Simulation summary

According to HLE16, KMgCuSe2 [P2/c, #13] (at 2 GPa) has a calculated band gap of 3.43 eV.

According to r2SCAN+SOC, HfZr3V4N4 [I4mm, #107] has a calculated band gap of 0.00 eV.

At the HSE06+D3(BJ) level, Te4O4Se3S [Cm, #8] shows a calculated band gap of 1.90 eV.

According to r2SCAN, LuOF [P21/c] has a calculated band gap of 5.21 eV.

According to PBEsol+DMFT, Cs2PdTe2 [Immm, #71] has a calculated band gap of 0.85 eV.

According to SCAN, YScCu2 [Fm-3m] has a calculated band gap of 0.00 eV.

According to PBEsol, WMnO4 [Cmmm, #65] (remark: doubtful) has a calculated band gap of 0.00 eV.

At the PBEsol level, RbBeCl3 [Cmc2_1, #36] (+2.4% uniaxial strain along [001], other dimensions held) shows a calculated band gap of 5.25 eV.

According to HSE06, Cu3TaS3Te [R3m] (+3.38% shear strain between [0001] and [1-100]) has a calculated band gap of 2.41 eV.

At the SOGGA level, AlSe [Fm-3m] shows a calculated band gap of 0.00 eV.

According to GW (G₀W₀@r2SCAN), ilmenite NiTiO3 [R-3] (remark: not the ground state) has a calculated band gap of 3.51 eV.

According to PBEsol, AuZnAl4 [I4_1/amd, #141] (on the lattice of NiZnAl4) has a calculated band gap of 0.00 eV.

At the GW (G₀W₀@HSE06) level, 3R-silver aluminate (-1.5% biaxial strain in the (10-10) plane) shows a calculated band gap of 3.43 eV. When unstrained AgAlO2 (R-3m) is measured, the optical gap is 3.6 eV (powder, diffuse reflectance).

According to HSE06, ZnTaVO6 [P1, #1] (+1% biaxial strain in the (001) plane) has a calculated band gap of 4.11 eV.

According to r2SCAN, CdZn7Se2Te6 [Pmm2, #25] (-0.8% biaxial strain in the (010) plane) has a calculated band gap of 1.43 eV.

According to r2SCAN, ZrMoS2Te2 [P-6m2, #187] has a calculated band gap of 0.00 eV.

According to PBEsol, ZrRu4Si3 [P4/mmm, #123] has a calculated band gap of 0.00 eV.

According to PBEsol, ordered In0.5Ga0.5N [P3m1, #156] (-2% uniaxial strain along [0001]) has a calculated band gap of 0.42 eV. In the lab, In0.5Ga0.5N (alloy, wurtzite, P63mc) shows a band gap of 1.75 eV (film, 295 K, optical absorption).

At the B3PW91 level, NaBaSb [P4/nmm, #129] shows a calculated band gap of 1.50 eV.

According to HSE06, BaCaAgAuBi2 [C2/m, #12] has a calculated band gap of 0.00 eV.

At the r2SCAN-L level, vanadium pentafluoride (VF5) [Cc, #9] (at 0.5 GPa) shows a calculated band gap of 3.41 eV.

According to LDA, ordered Ge0.25Si0.75C [P-4m2, #115] has a calculated band gap of 1.35 eV.

At the RS-DDH level, KHg2AlS4 [I222] (at 0.5 GPa) shows a calculated band gap of 2.89 eV.

According to DD-RSH-CAM, BeZn5Te6 [P3m1, #156] has a calculated band gap of 2.77 eV.